At the DFT (r2SCAN) level, the (100) surface of CdBiS2Br [C2/m] (13.2 Å film) shows a conduction band minimum below the vacuum level of 4.3 eV.
At the DFT-LDA level, the (0 1 0) surface of orthorhombic PbCsBr₃ (4.5 Å film) shows a conduction band minimum below the vacuum level of 2.5 eV.
At the DFT (PBE) level, Zn₂CuMn [P4/mmm] shows an average volume per atom of 13 Å³/atom.
According to DFT (PBEsol), a neutral Na vacancy in NaGa4 [I4/mmm] (25-atom cell) has a mean radial shift ⟨Δr⟩ of the defect's first neighbours (negative if inward) of -0.019 Å and a maximum host-atom displacement of 0.065 Å.
At the DFT (PBE) level, the (010) surface of α-PbF2 [Pnma] (5.8 Å film) shows a VBM depth below vacuum of 5.8 eV.
At the HSE03 level, the (0 1 0) surface of In₃PSb₂ [Imm2] (13.4 Å film) shows a VBM depth below vacuum of 4.8 eV.
At the r2SCAN+D3(BJ) level, the (0 1 0) surface of Nb₂O₅ [Pmmn] (6.4 Å film) shows a VBM depth below vacuum of 6.1 eV. In experiments on Nb2O5 (phase not stated), the ionisation energy is 7.79 eV.
At the DFT (PBE) level, the (11-20) surface of Ga3P2Sb [P3m1] (7.9 Å film) (remark: doubtful: it includes the strain energy of another functional's geometry) shows a specific surface energy of 0.5 J/m2.
According to SevenNet-0 (machine-learned potential), the (1 0 0) surface of AlGa₂AsSb₂ [I4̄m2] (5.3 Å film) has a specific surface energy of 0.0 J/m2.
According to DFT (r2SCAN), BaSrRh4Ge4 [C2/m] has a mean density of states in a window of roughly ±0.4 eV centred on EF of 0.308 states/eV per atom.
At the DFT (PBE) level, the V_{Ge}× defect in ordered TiSi₀.₅Ge₀.₅ [C2/m] (32-atom cell) shows a mean density of states in a window of roughly ±0.4 eV centred on EF of 0.680 states/eV per atom.
According to PBE0, C substituting for N (next to 3 Ge and 1 Si) in SnGe4SiN8 [C2/m] (6.25% C) (remark: doubtful) has a M_tot per cell of 1 Bohr magnetons.
At the DFT-LDA level, a two-dimensional crystal of ZrHf₂S₆ [R3̄] (1 layer) shows a conduction band minimum below the vacuum level of 5.4 eV.
According to HSE06@PBE, the (0 0 1) surface of ordered Si₀.₅Ge₀.₅ [Pmma] (22.0 Å film, hydrogen-capped) has a calculated min. direct gap of 1.234 eV.
According to rev-vdW-DF2, the Cl_{Se} defect (site 2 of 3) in ordered WSe₁.₅Te₀.₅ [P3m1] (16.7% Cl) has a calculated maximum gap around the Fermi energy of 0.236 eV and a calculated E_gap (HOMO-LUMO) of 0.000 eV.
According to PET-MAD-S 1.6 (machine-learned potential), the V_{Mg}× defect (8-fold site) in Mg₂Zr₃Sr₃ [P4̄m2] (32-atom cell, from the pure elements) has an E_form of 0.9 eV.
According to DFT (PBEsol), monoclinic La₂SiO₅ has a lattice parameter a of 9.263 Å, a b of 7.533 Å, a unit cell dimension c of 6.970 Å and a conventional unit cell angle β of 108.8 degrees. Experiment gives La2SiO5 (P21/c) a = 9.332, b = 7.509, c = 7.033 Å (monoclinic X1, 298 K, P21/c setting, powder XRD, on the paper's own axes).
According to PBE0@PBE, the (112̄0) surface of GaLiS₂ [P3m1] (7.6 Å film) has a calculated min. direct gap of 3.856 eV. As measured, bulk GaLiS2 (Pna21) has a band gap of 4.15 eV.
At the PET-OMat-S (machine-learned potential) level, Co2B [I4/mcm] shows a ΔEf of -0.3 eV per atom.
According to RPBE, the (001) surface of rock-salt InP [Fm-3m] (10.9 Å film) (remark: doubtful: it includes the strain energy of another functional's geometry) has a specific surface energy of 0.2 J/m2. When InP (F-43m) is measured, the surface energy is 0.86 J/m² ((110) face, fracture surface energy).
According to DFT (PBEsol), SnGe₂Si₉ [Cm] has a crystal density of 3.331 g cm⁻³, a mean distance to the closest neighbouring atom of 2.375 Å, a lattice parameter a of 6.807 Å, a b of 11.79 Å, a unit cell dimension c of 6.806 Å and a conventional unit cell angle β of 109.4 degrees.
At the DFT (r2SCAN) level, a (110) slab of Hg₂K (about 9 Å thick, with Ag for the outermost Hg) shows a vacuum work function of 2.9 eV.
According to LAK, the (112̄0) surface of AlN (9.4 Å film) (remark: doubtful: it includes the strain energy of another functional's geometry) has a specific surface energy of 2.4 J/m2.
At the DFT (PBE) level, a (101̄0) slab of CoRe₃ (about 9 Å thick, with W for the outermost Re) shows a vacuum work function of 4.5 eV.
At the DFT (PBE) level, Sn substituting for Al in Ga3AlN2As2 [P3m1] (1 in 4) shows a lattice parameter a of 3.668 Å, a unit cell dimension c of 12.17 Å, a mean nearest-neighbor distance dNN of the dopant site of 2.142 Å and a per-atom volume change ΔV/V0 of 2.724 %.
At the DFT (PBEsol) level, the N_{C} defect (site 3 of 3) in 6H-SiC [P6₃mc] (16.7% N) shows a lattice parameter a of 3.075 Å, a unit cell dimension c of 14.95 Å, an average distance from the dopant site to its 4 nearest neighbors of 1.872 Å and a per-atom volume change ΔV/V0 of -1.449 %.
According to DFT (PBE), the Sb_{Ti} defect in PtTiSe₄ [P3̄m1] (1 in 4) (remark: doubtful: it includes the strain energy of another functional's geometry) has a ΔE_sub of 2.9 eV.
According to HSE06@PBE, the (1 1 0) surface of AlSb (13.1 Å film) has a calculated min. direct gap of 1.868 eV. In experiments on bulk AlSb (F-43m), the smallest direct gap is 2.22 eV.
At the DFT (PBEsol) level, Li₃Na₃Cl₄I₂ [P2/m] shows a calculated maximum gap around the Fermi energy of 2.963 eV and a calculated E_gap (HOMO-LUMO) of 2.963 eV.
According to DFT (PBEsol), a two-dimensional crystal of Mo₃SeS₂Te₃ (remark: doubtful) has a VBM depth below vacuum of 5.5 eV.
According to PET-OMAD-S (machine-learned potential), La3SeS2 [Immm] has a Hill-averaged shear modulus GH of 20.87 GPa, an E_Hill of 56.30 GPa, a largest normal-mode wavenumber at the simulation cell's Brillouin-zone center of 241.6 cm^-1, a mixing enthalpy with respect to Fm3̄m LaS and Fm3̄m LaSe of 2.640 meV atom⁻¹, a ν (Hill average) of 0.349 and a polycrystalline P-wave velocity of 3.846 km/s.
According to DFT (PBEsol), the (112̄0) surface of ordered Ga₀.₈Al₀.₂P₀.₈As₀.₂ [R3m] (5.8 Å film) has a specific surface energy of 0.9 J/m2.